Within PET-OMat-S (machine-learned potential), open-framework elemental silicon (Si24) (+1.6% [001] uniaxial strain) is found to have an energy relative to the unstrained cell of 2.067 meV/atom and a uniaxial stress, positive in tension of 1.904 GPa. TlGeBiI6 (space group P312) was studied in DFT (PBEsol), where its volume equals 42.1 Å³/atom. Within TM, Zr3S3Se2Te (space group P3m1) is found to have a density of states within about 0.2 eV of the Fermi level of 0.195 states/eV per atom. BrI (space group Cmcm) (-2% (001) biaxial strain) was studied in optPBE-vdW (remark: doubtful: it relaxed to a cell whose proportions differ from the given one's by over 8%), where its volume equals 38.3 Å³/atom. Within r2SCAN meta-GGA, gadolinium aluminum garnet (GAG) (using the Gd3Ga5O12 cell parameters) is found to have a magnetic moment of 1.05 μB/atom. Within HSE06 hybrid DFT, HfMn2Zn3 intermetallic (space group P4/mmm) (remark: not the ground state) is found to have an elastic constant C13 of 71.27 GPa, an elastic constant C33 of 99.32 GPa, an elastic constant C44 of 83.07 GPa, a largest spin moment on one atom of 4.356 μB and a Poisson's ratio (Hill average) of 0.274. Within SevenNet-l3i5 (machine-learned potential), Ag2CuSnSe4 (space group I-4) is found to have an elastic constant C44 of 16.29 GPa, a Poisson's ratio (Hill average) of 0.392, a longitudinal speed of sound in a polycrystal of 3.417 km/s, a transverse speed of sound in a polycrystal of 1.441 km/s and an elastic Debye temperature of 162.7 K. As measured, Ba3GeO (Pnma) has an optical gap of 0.58 eV (at an unstated temperature, by diffuse reflectance, on a polycrystal). Within GW (G0W0@r2SCAN), Ba3GeO (space group Pnma) (strained +2.4% in shear between [001] and [100]) is found to have a calculated band gap of 0.63 eV. Within OFR2, C2Si3 (space group Imma) (at a pressure of 4.5 GPa) (remark: doubtful) is found to have a density of states within about 0.2 eV of the Fermi level of 0.178 states/eV per atom. When unstrained Ti3Al (P63/mmc) is measured, the volume is 16.72 Å³/atom (300 K, diffraction). alpha2-trititanium aluminide (+0.5% (11-20) biaxial strain) was studied in r2SCAN+D3(BJ)-ATM, where its volume equals 16.4 Å³/atom. ScAu6Zn intermetallic (space group C2/m) (chemically ordered, P4/mmm) was studied in DFT (PBEsol), where its density of states within about 0.4 eV of the Fermi level equals 0.499 states/eV per atom. Nb5Sn3C (space group P63/mcm) was studied in r2SCAN meta-GGA, where its volume equals 17.7 Å³/atom. Within optPBE-vdW, ScMnGe (scandium manganese germanide) (space group I4/mmm) is found to have a density of states within about 0.2 eV of the Fermi level of 0.960 states/eV per atom, a spin polarisation near the Fermi level of -32.20 %, a largest spin moment on one atom of 1.956 μB and an energy relative to the P-62m structure of 35.71 meV/atom. Within r2SCAN meta-GGA, AgCuCoSn intermetallic (space group Pmmm) (strained +3% in shear between [010] and [100]) is found to have a density of states within about 0.2 eV of the Fermi level of 0.619 states/eV per atom, a mean Fermi velocity of 3.809 10⁵ m/s, an energy relative to the unstrained cell of 3.602 meV/atom and a shear stress of 2.649 GPa. In the lab, unstrained Cu2HgSnS4 (I-42m) shows a band gap of 0.9 eV (powder, diffuse reflectance). Within HSE06 hybrid DFT, velikite (Cu2HgSnS4) (uniaxial ε_[100] = -4.5%, ε⊥ = 0) is found to have a calculated smallest direct gap of 0.863 eV. In the lab, Fe2O3 (R-3c) at ambient pressure shows a volume of 10.06 Å³/atom (diffraction). α-iron sesquioxide (space group R-3c) (at a pressure of 10 GPa) was studied in r2SCAN meta-GGA (remark: doubtful: the run may have ended in a false, metastable or unconverged electronic or spin state), where its volume equals 8.4 Å³/atom. Within r2SCAN meta-GGA, HfZrN2 (space group P-6m2) (started as P3m1) (remark: doubtful) is found to have a mean Fermi velocity of 4.725 10⁵ m/s. Within HSE12s, Rh3IrAl4 intermetallic (space group P4/mmm) (at a pressure of 10 GPa) is found to have a calculated band gap of 0.00 eV. Within DFT (PBEsol), Zr5VC6 (space group C2/m) (-2.25% biaxial strain in the (001) plane) is found to have a density of states within about 0.4 eV of the Fermi level of 0.276 states/eV per atom, an energy relative to the unstrained cell of 21.20 meV/atom and a mean in-plane stress, positive in tension of -12.38 GPa. Within HSE06 hybrid DFT, NaLaIn2Cl6 (space group R3) is found to have a formation energy of -1.75 eV/atom. Ga4Al3P6As (space group R3m) (+0.5% (10-10) biaxial strain) was studied in DFT (PBEsol), where its volume equals 20.7 Å³/atom. Within HSE06 hybrid DFT, RbCrSe2 (space group C2/c) (remark: doubtful: it relaxed to a cell whose proportions differ from the given one's by over 8%) is found to have a volume of 33.6 Å³/atom. Within rMS-RPBEl, La2Pt8P (lanthanum platinum phosphide) (space group Amm2) (+1.6% [100] uniaxial strain) is found to have a density of states within about 0.4 eV of the Fermi level of 0.458 states/eV per atom. B4NP2As (space group Pm) was studied in HSE06 hybrid DFT, where its calculated smallest direct gap equals 1.006 eV. Experiment gives BaV4O9 (P2/c) a volume of 11.71 Å³/atom (200 K, diffraction). Within DFT (PBEsol), BaV4O9 (barium vanadium oxide) (space group Pmmn) is found to have a volume of 11.7 Å³/atom. GeW4Se10 (space group P-3m1) was studied in HSE06 hybrid DFT (remark: doubtful: it includes the strain energy of another functional's geometry), where its formation energy equals -0.23 eV/atom. MoCo3Si5 (molybdenum cobalt silicide) (space group P3m1) was studied in r2SCAN+rVV10, where its formation energy equals -0.36 eV/atom. K4NiO4 (space group C2/m) was studied in DFT (PBEsol), where its density of states within about 0.2 eV of the Fermi level equals 0.994 states/eV per atom, its spin polarisation near the Fermi level equals -99.61 % and its largest spin moment on one atom equals 0.830 μB. Sc6MoO12 (space group R-3) was studied in DFT (PBEsol), where its hole mass (harmonic mean over directions) equals 1.092 m_e. Be3CdHg3S7 (beryllium cadmium mercury sulfide) (space group R3m) was studied in HSE06 hybrid DFT, where its calculated band gap equals 1.21 eV. Within RPA@r2SCAN, SbSeBr (space group P3m1) is found to have a formation energy of -0.46 eV/atom. Within AM05, La4ScSbSe2 (space group P2/m) (using the La4BiSbSe2 cell parameters) is found to have a calculated band gap of 0.00 eV.